Simulation summary

Experiment gives bulk Pb5S2I6 (C2/m) a band gap of 1.73 eV (diffuse reflectance). Within HSE06, an isolated sheet of Pb5S2I6 (C2/m, monoclinic) (1 layer thick) is found to have a calculated Eg^dir of 3.073 eV and a harmonic average of the effective mass of holes over crystal directions of 1.661 m_e.
Within SevenNet-0 (machine-learned potential), Rh5ScMg4(110) (P4/mmm, tetragonal) (4.4 Å thick layer) is found to have a specific surface energy of 1.5 J m-2.
Within rMS-RPBEl, a phosphorus dopant on a nitrogen site (next to 3 Mo and 2 Zr) in MoZrN2 (P-6m2, hexagonal) (1/16 substitution) (remark: doubtful: it includes the strain energy of another functional's geometry) is found to have a ΔE_sub of 1.0 eV.
Ti4HfC5(110) (C2/m, monoclinic) (8.8 Å thick layer) was studied in HISS, where its calculated E_gap equals 0.0 eV.
Within SCAN, a neutral native tellurium interstitial in GeSb2Te4 (GST-124) (Pbam, orthorhombic) (vs. pure elements, 28 atoms/cell) (remark: doubtful: it includes the strain energy of another functional's geometry) is found to have a formation energy of 0.5 eV.
A neutral neon interstitial in SnPd2Se3 (P-3, trigonal) (vs. pure elements, 36 atoms/cell) was studied in mBEEF (remark: doubtful: it includes the strain energy of another functional's geometry), where its formation energy equals 1.5 eV.
The (010) surface of W3CrB4 (Imm2) (7.7 Å film) was studied in PBEsol, where its specific surface energy equals 4.1 J m-2.
Within PET-OMat-S (machine-learned potential), Ni2Co2Fe3 (R3m, rhombohedral) is found to have an average volume per atom of 11 Å³ per atom.
TiSc4N5(110) (I4/mmm, tetragonal) (8.8 Å thick layer) was studied in PBEsol, where its specific surface energy equals 1.3 J m-2.
Within HSE06, a neutral bismuth vacancy in BiZr2Sc2As (I4mm, tetragonal) (vs. pure elements, 30 atoms/cell) (remark: doubtful: it includes the strain energy of another functional's geometry) is found to have a formation energy of 3.8 eV.
Zn4Mg (C2/m, monoclinic) was studied in N12, where its electronic density of states near the Fermi level (within about 0.4 eV) equals 0.308 states/eV per atom.
Within PBEsol, the (10-10) surface of ThNF (R-3m) (5.7 Å film) is found to have an EA of 3.1 eV.
Within HSE06, neutral arsenic on the indium site (next to 1 As and 3 P) in In2PAs (Pca21, orthorhombic) (vs. pure elements, 32 atoms/cell) (remark: doubtful: it includes the strain energy of another functional's geometry) is found to have a formation energy of 1.4 eV.
Within r2SCAN, a scandium dopant on an ytterbium site in PbYb3O (Pm-3m, cubic) (Sc doping level: 4.17%) (remark: doubtful: the average over energy may be far from the value at the Fermi level itself, and can even change the other way) is found to have an electronic density of states near the Fermi level (within about 0.4 eV) of 4.726 states/eV per atom.
RhWTi2(110) (P4/mmm, tetragonal) (8.7 Å thick layer) was studied in LDA, where its work function Φ equals 4.7 eV.
A neutral selenium vacancy (site 3 of 6) in W3TaS2Se6 (Pm, monoclinic) (vs. pure elements, 24 atoms/cell) was studied in r2SCAN+rVV10, where its formation energy equals 2.7 eV.
A (100) surface slab of BiIn3Ba (roughly 7 Å in thickness, outermost In sites occupied by Ga) was studied in r2SCAN, where its work function Φ equals 3.2 eV.
When bulk BeGeN2 (Pmc21) is measured, the band gap is 4.9 eV (powder, diffuse reflectance). BeGeN2(110) (I-42d, tetragonal) (5.9 Å thick layer) was studied in HSE12, where its calculated Eg^dir equals 3.866 eV.
Within PBEsol, InTi5(010) (Cmmm, orthorhombic) (12.5 Å thick layer) is found to have a specific surface energy of 2.2 J m-2.
Neutral copper on the selenium site (3-fold site) in CuPt4Se8 (R-3m, rhombohedral) (26-atom host supercell) was studied in PBEsol, where its electronic density of states near the Fermi level (within about 0.4 eV) equals 0.370 states/eV per atom.
Within PBEsol, Zn4AgAu3(11-20) (R-3m, rhombohedral) (11.0 Å thick layer) is found to have a specific surface energy of 1.0 J m-2.
Within vdW-DF2, Nb substituting for Mo in CsVMo2O8 (P-3) (1 in 6) (remark: doubtful: it includes the strain energy of another functional's geometry) is found to have a ΔE_sub of -1.8 eV.
Within PBEsol, a tin dopant on a silicon site in Al3MnSc3Si2 (P31m, trigonal) (1/6 substitution) (remark: not the ground state) is found to have an electronic density of states near the Fermi level (within about 0.4 eV) of 0.540 states/eV per atom, a near-EF spin polarization of -44.93 %, a net spin magnetization integrated over the cell of 4.106 μ_B and a largest local magnetic moment (spin contribution) of 1.653 μ_B.
The (100) surface of BaTiO3 (barium titanium oxide) (C2/m, monoclinic) (12.9 Å thick layer) was studied in optPBE-vdW, where its VBM depth below vacuum equals 5.2 eV.